Task: estimate the AM05 result for spinel cadmium chromite (Fd-3m, no. 227).
Answer: local spin moment on Cr 2.35 Bohr magnetons

In the lab, MgCr2O4 (phase not stated) shows an ordered moment of 2.63 μB (for Cr, 4.2 K).
Task: estimate the SCAN result for CaTi2O4-type magnesium chromite.
Answer: local spin moment on Cr 2.31 Bohr magnetons

In experiments on NaCrSi2O6 (C2/c), the ordered moment is 2.3 μB (for Cr).
Task: estimate the MS2 result for kosmochlor (NaCrSi2O6).
Answer: local spin moment on Cr 2.37 Bohr magnetons

In the lab, CrF3 (R-3c) shows an ordered moment of 3 μB (for Cr, 4.2 K).
Task: estimate the SCAN result for CrF3 (R-3c).
Answer: local spin moment on Cr 2.37 Bohr magnetons

Task: estimate the optB86b-vdW result for C15 ZrCr2 (Fd-3m).
Answer: local spin moment on Cr 0.00 Bohr magnetons

Q: What does HSE06+D3 give for CrP4 (C2/c)?
A: The local spin moment on Cr is 1.63 Bohr magnetons.

When Cr (Im-3m) is measured, the ordered moment is 0.6 μB (bcc, for Cr, maximum of spin density wave).
Q: What does vdW-DF2 give for bcc chromium metal?
A: The local spin moment on Cr is 1.12 Bohr magnetons.

Measurements on Cr2O3 (R-3c) find an ordered moment of 2.8 μB (corundum, for Cr, neutron diffraction).
Q: What does hybrid DFT (HSE06) give for corundum-type chromium(III) oxide?
A: The local spin moment on Cr is 2.42 Bohr magnetons.

Task: estimate the vdW-DF3-opt2 result for hexagonal chromium monohydride (P63/mmc, no. 194).
Answer: local spin moment on Cr 0.00 Bohr magnetons

Q: What does optB88-vdW give for Cr23C6 (Fm-3m, no. 225)?
A: The local spin moment on Cr is 0.00 Bohr magnetons.

Task: estimate the vdW-DF-cx result for TlCr5Se8 (C2/m).
Answer: local spin moment on Cr 2.66 Bohr magnetons

In the lab, CuCrO2 (R-3m) shows an ordered moment of 2.8 μB (for Cr, give or take 0.2, the largest moment of an elliptical helix, at 5 K, by neutron diffraction, on a single crystal).
Q: What does vdW-DF3-opt2 give for 3R-cuprous chromite?
A: The local spin moment on Cr is 2.29 Bohr magnetons.

Experiment gives CrSb2 (Pnnm) an ordered moment of 1.94 μB (marcasite, for Cr, neutron diffraction).
Q: What does RPBE give for marcasite chromium diantimonide?
A: The local spin moment on Cr is 2.77 Bohr magnetons.

Q: What does revPBE+D3 give for Cr3B4 (Immm, no. 71)?
A: The local spin moment on Cr is 0.00 Bohr magnetons.

In experiments on CrF2 (P21/c), the ordered moment is 3.96 μB (distorted rutile, for Cr).
Q: What does HSEsol give for CrF2 (P21/c)?
A: The local spin moment on Cr is 3.09 Bohr magnetons.

In the lab, CrB2 (P6/mmm) shows an ordered moment of 0.5 μB (hexagonal C32 (AlB2-type), single crystal, for Cr, neutron scattering).
Task: estimate the LAK result for AlB2-type chromium diboride.
Answer: local spin moment on Cr 2.13 Bohr magnetons

Task: estimate the optB86b-vdW result for Ca3Cr2Si3O12 (Ia-3d, no. 230).
Answer: local spin moment on Cr 2.39 Bohr magnetons

Measurements on ZnCr2Se4 (Fd-3m) find an ordered moment of 3 μB (for Cr, 4.2 K).
Q: What does optB86b-vdW give for spinel ZnCr2Se4?
A: The local spin moment on Cr is 2.82 Bohr magnetons.

Task: estimate the r2SCAN0 result for Sc3CrO6 (R-3, no. 148).
Answer: local spin moment on Cr 2.48 Bohr magnetons

Task: estimate the rVV10 result for A15 Cr3Ir.
Answer: local spin moment on Cr 0.91 Bohr magnetons

Q: What does vdW-DF2 give for orthorhombic chromium monoboride?
A: The local spin moment on Cr is 0.00 Bohr magnetons.

Q: What does RPBE give for tongbaite (chrome carbide)?
A: The local spin moment on Cr is 0.00 Bohr magnetons and the local spin moment on C is 0.00 Bohr magnetons.

Q: What does r2SCAN+D3 give for Cr7C3 (Pnma)?
A: The local spin moment on Cr is 1.03 Bohr magnetons.

Experimentally, CrAs (Pnma) has an ordered moment of 1.7 μB (MnP type, for Cr, double-helical magnetic order).
Q: What does BEEF-vdW give for MnP-type chromium arsenide?
A: The local spin moment on Cr is 2.58 Bohr magnetons and the local spin moment on As is 0.09 Bohr magnetons.